DFT results

rock salt SrO, ε_[001] = +0.75%, uniaxial
functional: LDA
energy difference ΔE with respect to the unstrained lattice: 0.539 meV atom⁻¹
axial stress under uniaxial loading (tensile positive): 1.376 GPa

Mg₄SbPN₆ (space group Cm, #8)
functional: PBEsol
hole effective mass (harmonic mean over directions): 1.388 m_0
Hill-averaged shear modulus GH: 67.98 GPa
VRH-averaged elastic modulus E: 174.6 GPa
νH: 0.284
longitudinal sound velocity vl (polycrystalline): 7.715 km/s

BaB₂PbO₆ (space group R3̄, #148)
functional: r²SCAN
total (electronic + ionic) dielectric constant: 13

Zr₆MoSn (space group Pm3̄, #200)
functional: PBEsol
remark: without LO-TO splitting
top zone-centre optical mode: 214 cm-1

Fr2NbSeI3Cl2 (space group Cm)
functional: r²SCAN
theoretical VBM–CBM gap: 1.2 eV

AgNCO (space group P2₁/m, #11), ε_[100] = -3%, uniaxial
functional: HSE06+D3
remark: without LO-TO splitting
top zone-centre optical mode: 2308 cm-1
experiment: unstrained AgNCO (P21/m): highest zone-centre phonon = 2152 cm⁻¹ (powder, FT-IR absorption)

Sc₃SnO (space group Pm3̄m, #221)
functional: AM05
density of electronic states g(E) within roughly 0.2 eV on either side of the Fermi level: 0.949 states/eV per atom

NbTa₂Mo (space group F4̄3m, #216)
functional: PET-OMAD-S (machine-learned potential)
remark: without LO-TO splitting
top zone-centre optical mode: 220 cm-1

CaIn₂S₄ (space group Fd3̄m, #227)
functional: SOGGA
remark: doubtful: it includes the strain energy of another functional's geometry
heat of formation: -1.0 eV atom⁻¹

TaNbCo₆ (space group Fm3̄m, #225)
functional: vdW-DF3-opt2
density of electronic states g(E) within roughly 0.2 eV on either side of the Fermi level: 0.917 states/eV per atom

Rb2SrCd2S4 (space group C2/m), -2% biaxial strain in the (001) plane
functional: r²SCAN
lowest optical-branch frequency at the BZ center (negative for an imaginary mode): 49.71 cm-1
mean electronic dielectric constant ε∞: 4.111
static refractive index n(0) averaged over directions: 2.027

GaAl₃AsSb₃ (space group P3m1, #156), ε_[0001] = +1.2%, uniaxial
functional: PBEsol+D3(BJ)
remark: without LO-TO splitting
top zone-centre optical mode: 355 cm-1

MgZrIrMn (space group F4̄3m, #216)
functional: HISS
theoretical VBM–CBM gap: 0.0 eV

TiTaPdAl3 (space group Amm2)
functional: MACE-MPA-0 (machine-learned potential)
Hill-averaged shear modulus GH: 60.60 GPa
VRH-averaged elastic modulus E: 161.2 GPa
νH: 0.330
longitudinal sound velocity vl (polycrystalline): 5.708 km/s
transverse elastic wave velocity in the polycrystal: 2.877 km/s
θD from the mean sound velocity: 383.3 K

NbRh₃Al₂ (space group P4/mmm, #123), at the lattice parameters of NbRh₃Ga₂
functional: PBEsol
lowest optical-branch frequency at the BZ center (negative for an imaginary mode): 111.6 cm-1

In₂GaAl₂Sb₅ (space group R3m, #160), 0.5 GPa
functional: r²SCAN+D3(BJ)-ATM
theoretical VBM–CBM gap: 0.3 eV

YRhPt (space group Imma, #74)
functional: HSE06
remark: doubtful: it includes the strain energy of another functional's geometry
heat of formation: -1.1 eV atom⁻¹

Sc₂FeCuCo₄C₂ (space group I4/mmm, #139)
functional: SOGGA
density of electronic states g(E) within roughly 0.4 eV on either side of the Fermi level: 0.622 states/eV per atom
Hill-averaged shear modulus GH: 101.5 GPa
VRH-averaged elastic modulus E: 265.0 GPa
highest Γ-point phonon frequency of the simulation cell: 735.4 cm-1
νH: 0.305
longitudinal sound velocity vl (polycrystalline): 7.087 km/s

ZrRhPdAu (space group Pmmm)
functional: PBEsol
remark: without LO-TO splitting
top zone-centre optical mode: 199 cm-1

Al₂TeSe₄ (space group I4/m, #87), [110] axis strained by -3%, remaining dimensions unchanged
functional: PBEsol+D3(BJ)
energy difference ΔE with respect to the unstrained lattice: 5.113 meV atom⁻¹
axial stress under uniaxial loading (tensile positive): -2.442 GPa

RbKAlF₅ (space group Pmmm, #47), +1.5% [010]/[100] shear strain
functional: PBEsol
energy difference ΔE with respect to the unstrained lattice: 0.132 meV atom⁻¹
tangential stress: 0.165 GPa

GaAl₂As₃ (space group C222₁, #20)
functional: PET-OMat-S (machine-learned potential)
lowest optical-branch frequency at the BZ center (negative for an imaginary mode): 75.17 cm-1
Tr(κL)/3 at 300 K: 31.23 W/mK
mean phonon thermal conductivity κph at 300 K, excluding phonon-isotope scattering: 31.56 W/mK

YAg2Si2 (space group I4/mmm)
functional: PBEsol
density of electronic states g(E) within roughly 0.2 eV on either side of the Fermi level: 0.206 states/eV per atom
Hill-averaged shear modulus GH: 60.33 GPa
VRH-averaged elastic modulus E: 153.7 GPa
C11: 176.0 GPa
C12: 71.12 GPa
C13: 83.59 GPa

Cs₂ZnSnTe₄ (space group I4̄2m, #121)
functional: PBEsol
conduction-band effective mass: 0.36 m_0

ZrTe4 (space group P4/mcc)
functional: HSE06
remark: doubtful: it includes the strain energy of another functional's geometry
heat of formation: -0.7 eV atom⁻¹

AuAlSe₂ (space group P2/c, #13)
functional: PBEsol
V/N: 22 A^3/atom

Hf₃N (space group P6₃22, #182)
functional: WC
theoretical VBM–CBM gap: 0.0 eV

Zn₂Sb₂O₇ (space group C2/c, #15)
functional: r²SCAN
conduction-band effective mass: 0.29 m_0

BaAlCu₂ (space group R3m, #160)
functional: SevenNet-l3i5 (machine-learned potential)
V/N: 24 A^3/atom

Cs2PdC2 (space group P-3m1)
functional: DSH
theoretical VBM–CBM gap: 3.3 eV

CsNaS (space group P42/mmc)
functional: HSE06
V/N: 37 A^3/atom
experiment: CsNaS (P4/nmm): volume = 30.43 Å³/atom (diffraction)

CdZnSe2 (space group P-4m2), +1% biaxial strain in the (001) plane
functional: PBEsol on HSE06 bands + spin-orbit coupling
direction-averaged μe at 300 K: 717.1 cm2/V·s
average electron mobility μe parallel to the strain plane at 300 K: 722.4 cm2/V·s
300 K electron mobility, perpendicular to the plane of strain: 706.5 cm2/V·s
directionally averaged hole mobility at 300 K: 52.12 cm2/V·s
μp (∥ strained plane, avg., 300 K): 55.76 cm2/V·s
hole mobility μ⊥ at 300 K (perpendicular to the strain plane): 44.84 cm2/V·s